monoclinic AuNi₄ [C2/m], on the lattice of Pt4Au
functional: PBEsol+DMFT
largest lasting moment of a d shell in the paramagnet: 0.737 μB
largest instantaneous moment of a d shell: 1.052 μB
mass enhancement of the quasiparticles: 4.444

ScAlO3 [R-3c]
functional: r²SCANh
computed band gap: 5.5 eV

rhombohedral Hf₂CSn [R3m]
functional: r2SCAN
resistivity from phonons at 300 K (in the basal plane): 10.65 μΩ cm
resistivity from phonons at 300 K (along c): 35.81 μΩ cm
electron-phonon coupling constant λ: 0.333
electrons' mean free path at 300 K: 11.21 nm

orthorhombic Br₃F [Cmc2₁], at 2 GPa
functional: r²SCAN+D3(BJ)
computed smallest direct gap: 1.830 eV

ZrTiVO [Immm]
functional: PBEsol
density: 6.272 g/cm³
mean distance to the nearest neighbour: 2.100 Å
lattice constant a: 4.560 Å
lattice constant b: 5.842 Å
lattice constant c: 8.190 Å
mean distance from Ti to its 2 nearest neighbours: 2.076 Å

tetragonal ZnBa₃N₂O [P4/mmm]
functional: revM06
computed band gap: 2.7 eV

rock-salt ZrN, +1.5% biaxial strain in the (111) plane
functional: TM
density of states within about 0.2 eV of the Fermi level: 0.336 states/eV per atom
mean Fermi velocity: 9.886 10⁵ m/s
Drude plasma energy (mean over directions): 8.586 eV
Drude plasma energy (in the basal plane): 8.575 eV
Drude plasma energy (along c): 8.608 eV
resistivity times mean free path, ρλ (mean over directions): 6.823 10⁻¹⁶ Ω m²
measured: ZrN (Fm-3m): plasma energy 7.35 eV (film, 295 K, Drude-Lorentz fit to published optical spectra), plasma energy 7.66 eV (film, 295 K, Drude-Lorentz fit to published optical spectra), plasma energy 8.07 eV (film, 295 K, Drude-Lorentz fit to published optical spectra)

tetragonal AlB₂N₃ [I4̄m2], at 3 GPa
functional: r2SCAN
change in volume: -0.949 %

cadmoselite (CdSe), -1.5% biaxial strain in the (0001) plane
functional: PBEsol
remark: doubtful
mean lattice thermal conductivity at 300 K: 6.957 W/(m K)
lattice thermal conductivity across the c axis at 300 K: 6.328 W/(m K)
lattice thermal conductivity along the c axis at 300 K: 8.215 W/(m K)
mean lattice thermal conductivity at 300 K with a single isotope of each element: 7.155 W/(m K)
measured: CdSe (hexagonal, P63mc): thermal conductivity 6.9 W/(m K) (single crystal, along c, undoped); unstrained CdSe (P63mc): thermal conductivity 9 W/(m K) (300 K, approximate); unstrained CdSe (hexagonal, point group 6mm, P63mc): thermal conductivity 6.2 W/(m K) (single crystal, in the basal plane, 293 K)

Cr3Si [Pm-3n], -3.6% biaxial strain in the (001) plane, other dimensions held
functional: r2SCAN
remark: without LO-TO splitting
highest zone-center phonon: 502 cm⁻¹

hexagonal AgRbTe [P6̄m2]
functional: r²SCAN+SOC
volume: 35 Å³ per atom

orthorhombic CuNiRhHf [Pmmm], +0.8% biaxial strain in the (001) plane
functional: PBEsol
density of states within about 0.2 eV of the Fermi level: 0.279 states/eV per atom
mean Fermi velocity: 2.991 10⁵ m/s
energy relative to the unstrained cell: 1.675 meV/atom
mean in-plane stress, positive in tension: 2.403 GPa